First-principles data

Co2Pt3Ni2 (R3m) was studied in EAM (force field), where its Hill-averaged shear modulus G_H equals 61.67 GPa, its polycrystalline Young's modulus (Hill) equals 167.8 GPa, its C11 equals 298.1 GPa, its C12 equals 163.7 GPa, its C13 equals 144.3 GPa and its C33 equals 305.8 GPa.
Within BEEF-vdW, Mg3Hg4Se2Te5 (No. 160) (uniaxial strain ε = -1.6% along [0001]) is found to have a strain-induced change in total energy of 1.247 meV atom⁻¹ and a σ (uniaxial, tension positive) of -0.717 GPa.
Within r2SCAN+rVV10, PbGeTe6 (No. 123) (biaxial ε_∥ = +2.4%, (110) plane) (remark: doubtful) is found to have a strain-induced change in total energy of 5.600 meV atom⁻¹.
Within PBEsol, Sc4GaC2Sb (No. 187) (remark: without LO-TO splitting) is found to have a maximum zone-center phonon frequency (no LO-TO splitting) of 557 cm^-1.
Ba5ZnCd5 (No. 38) was studied in HSE06, where its atomic volume equals 36.7 Å3/atom.
In3NAsSb (No. 8) (Cm chemical order, 33% hetero-pairs) was studied in HSEsol, where its density of states within about 0.4 eV of the Fermi energy equals 0.140 states/eV per atom.
Within PET-OMat-S (machine-learned potential), stannite Cu2CdGeTe4 is found to have an atomic volume of 29.5 Å3/atom.
Ti2HfS4Se2 (No. 8) was studied in r2SCAN+D3(BJ), where its a equals 18.31 angstrom, its cell length b equals 3.528 angstrom, its unit-cell parameter c equals 5.879 angstrom, its theoretical density equals 4.901 g/cm³, its average distance from each atom to its closest neighbor equals 2.464 angstrom and its interaxial angle β in the conventional cell equals 90.10 °.
Within PBEsol, Mn2Pt3Ni2 (No. 8) is found to have a density of states within about 0.2 eV of the Fermi energy of 1.345 states/eV per atom, a degree of spin polarisation around E_F of 7.40 % and a largest atomic spin magnetic moment of 3.356 Bohr magnetons.
Within MACE-MPA-0 (machine-learned potential), MgSc2N (P63/mmc) is found to have a C44 of 10.56 GPa, a Hill-averaged Poisson ratio of 0.314, a longitudinal sound velocity v_l (polycrystalline) of 5.837 km s⁻¹, a transverse sound velocity v_t of the polycrystalline aggregate of 3.041 km s⁻¹ and an elastic Debye temperature θ_D of 386.6 K.
MgSc2SiSe6 (No. 148) was studied in LDA, where its elastic Debye temperature θ_D equals 293.8 K.
SnMo2Se4Te2 (No. 8) was studied in rVV10, where its density of states within about 0.2 eV of the Fermi energy equals 0.377 states/eV per atom.
Fe3Co (No. 71) (biaxial ε_∥ = +1.5%, (010) plane) was studied in PBEsol, where its density of states within about 0.2 eV of the Fermi energy equals 0.512 states/eV per atom, its avg. Fermi velocity v_F equals 4.451 10⁵ m/s, its degree of spin polarisation around E_F equals -15.41 %, its largest atomic spin magnetic moment equals 2.653 Bohr magnetons, its strain-induced change in total energy equals 5.965 meV atom⁻¹ and its mean in-plane stress σ_∥ (positive = tensile) equals 5.558 GPa.
Within LDA, V3IrN (No. 221) is found to have a density of states within about 0.2 eV of the Fermi energy of 0.780 states/eV per atom.
Within PBEsol, La3Y2GaO9 (No. 156) is found to have a heat of formation of -3.14 eV per atom.
Within r2SCAN+rVV10, SrGe2I6 (C2/m) (-1% biaxial strain in the (001) plane) is found to have a strain-induced change in total energy of 0.689 meV atom⁻¹ and a mean in-plane stress σ_∥ (positive = tensile) of -0.257 GPa.
Within rev-vdW-DF2, HfSnS2Te2 (No. 164) (under biaxial strain of +2% in the (0001) plane, other dimensions fixed) is found to have a density of states within about 0.2 eV of the Fermi energy of 0.194 states/eV per atom and a mean in-plane stress σ_∥ (positive = tensile) of 2.265 GPa.
Within SevenNet-l3i5 (machine-learned potential), bixbyite In2O3 (Ia-3) (+1.5% biaxial strain in the (111) plane) is found to have an atomic volume of 13.9 Å3/atom. In the lab, unstrained In2O3 (Ia-3) shows a volume of 12.94 Å³/atom (diffraction).
Within HISS, Ir2CoPdSi2 (No. 156) (lattice parameters set to Ir2CoNiSi2 values) is found to have a magnetic moment of 0.26 μB/atom.
KCu4Bi3 (No. 123) was studied in PBEsol, where its calculated band gap equals 0.00 eV.
Mg3HgS4 (P-43m) was studied in PBEsol (remark: doubtful), where its orientationally averaged effective hole mass (harmonic average) equals 0.528 m_e.
Within rMS-RPBEl, ZrTeSe (No. 164) is found to have a density of states within about 0.4 eV of the Fermi energy of 0.257 states/eV per atom.
Within r²SCAN, Ni2Mo3O8 (No. 186) (uniaxial strain ε = -1% along [0001]) (remark: doubtful: a label or description may not fit the structure that was computed) is found to have a density of states within about 0.4 eV of the Fermi energy of 0.268 states/eV per atom, a degree of spin polarisation around E_F of -61.22 %, a largest atomic spin magnetic moment of 1.645 Bohr magnetons, a strain-induced change in total energy of 0.731 meV atom⁻¹ and a σ (uniaxial, tension positive) of -1.715 GPa. In experiments on unstrained Ni2Mo3O8 (hexagonal, polar honeycomb M2Mo3O8 type, P63mc), the ordered moment is 1.1 μB (single crystal, for Ni, 2 K, single-crystal neutron diffraction).
ScTiPbN (No. 187) was studied in LDA (remark: doubtful: it includes the strain energy of another functional's geometry), where its total energy minus that of the P-3m1 configuration in which 0% of pairs are unlike equals 11.76 meV atom⁻¹.
Within r²SCAN, Co4P4Se3S (No. 146) (under biaxial strain of +3% in the (11-20) plane, other dimensions fixed) is found to have a strain-induced change in total energy of 26.91 meV atom⁻¹ and a mean in-plane stress σ_∥ (positive = tensile) of 9.559 GPa.
Within PBEsol, La4PdAg3 (No. 25) (biaxial ε_∥ = -1.5%, (001) plane) is found to have an atomic volume of 26.4 Å3/atom.
Within MACE-MPA-0 (machine-learned potential), BeAg2SnTe4 (No. 42) is found to have an atomic volume of 31.0 Å3/atom.
In3GaN2As2 (Pmm2) was studied in PET-MAD-S 1.6 (machine-learned potential), where its heat of formation equals -0.07 eV per atom.
Within PBEsol, Na2GeN2 (C2/m) (remark: doubtful) is found to have an orientationally averaged effective hole mass (harmonic average) of 1.797 m_e.
Within PET-OMat-S (machine-learned potential), Ca2NiN2 (No. 139) (sheared by +1.2% between the [001] and [110] axes) is found to have a strain-induced change in total energy of 0.226 meV atom⁻¹ and a shear stress τ of 0.373 GPa.
Within PBEsol, CuCr4AlSe8 (No. 216) (uniaxial strain ε = +2% along [110]) is found to have a calculated band gap of 0.00 eV.
Within rVV10, HfZrSn2Se8 (No. 2) is found to have a density of states within about 0.4 eV of the Fermi energy of 0.393 states/eV per atom.